- ZrCoGe2Si2 [R3m]: SevenNet-l3i5 (machine-learned potential) V/N 16.8 Å³ per atom
- GaAl3P2Bi2 [R3m], -1.5% biaxial strain in the (0001) plane: HSE03 V/N 25.3 Å³ per atom
- orthorhombic Al2Ir [Pmmm]: HSE06 V/N 14.1 Å³ per atom
- monoclinic Ti6Al3C2N [Cm], -2.4% biaxial strain in the (010) plane: PBEsol V/N 12.9 Å³ per atom
- magnesite (MgCO3) [R-3c], -1.5% biaxial strain in the (0001) plane: PBEsol V/N 9.1 Å³ per atom; vs experiment: unstrained MgCO3 (R-3c): volume 9.32 Å³/atom (diffraction)
- monoclinic PbSi2Ge2 [Cm]: r2SCAN+rVV10 V/N 24.4 Å³ per atom
- hexagonal Y2CN2O2 [P6_3/mmc], +1.5% uniaxial strain along [0001]: r²SCAN V/N 14.0 Å³ per atom
- Mg2Sc3AlO8 [R-3m]: PBEsol V/N 11.3 Å³ per atom
- cubic NaK2AlF6 [Fm-3m]: r2SCAN+rVV10 V/N 13.0 Å³ per atom; vs experiment: volume 13.36 Å³/atom (diffraction)
- tetragonal Y4Ru3Pd [P4/mmm]: PET-OMat-S (machine-learned potential) V/N 20.1 Å³ per atom
- rhombohedral LaNiAl4Ge2 [R-3m], -2% biaxial strain in the (0001) plane: r²SCAN V/N 18.9 Å³ per atom
- monoclinic CaAs2 [C2/m]: PBEsol V/N 23.4 Å³ per atom
- trigonal ZrTi2SSe5 [P3m1]: rVV10 V/N 23.2 Å³ per atom
- Na2TeO4 [I4/mmm]: HSE06 V/N 12.9 Å³ per atom; vs experiment: Na2TeO4 (Pbcn): volume 13.22 Å³/atom (diffraction)
- monoclinic VTi3Si2Ge2 [Pm]: SevenNet-0 (machine-learned potential) V/N 15.0 Å³ per atom
- tetragonal MoPt [P4/nmm]: HSEsol V/N 14.9 Å³ per atom
- trigonal silver aluminum sulfide (AgAlS2) [P3m1], -1% biaxial strain in the (10-10) plane: SCAN+rVV10 V/N 17.8 Å³ per atom; vs experiment: unstrained AgAlS2 (P3m1): volume 18.14 Å³/atom (diffraction)
- monoclinic Fr6H2BrCl3 [Cm], -1.5% biaxial strain in the (100) plane: HISS V/N 42.0 Å³ per atom
- Ta2MoPd [P4/mmm]: vdW-DF2 V/N 17.9 Å³ per atom
- rhombohedral Hf3Al5B [R32]: OFR2 V/N 16.1 Å³ per atom
- tetragonal diplatinum silicide (Pt2Si) [I4/mmm]: MS-B86bl V/N 15.3 Å³ per atom; vs experiment: volume 15.49 Å³/atom (diffraction)
- monoclinic Rb4HClBr2 [P2/m]: SevenNet-0 (machine-learned potential) V/N 39.3 Å³ per atom
- trigonal Cd2SnS2Te [P3m1]: LDA V/N 22.4 Å³ per atom
- tetragonal Pt2CoAl3 [P4/mmm], -1.5% uniaxial strain along [110]: PET-OMAD-S (machine-learned potential) V/N 13.2 Å³ per atom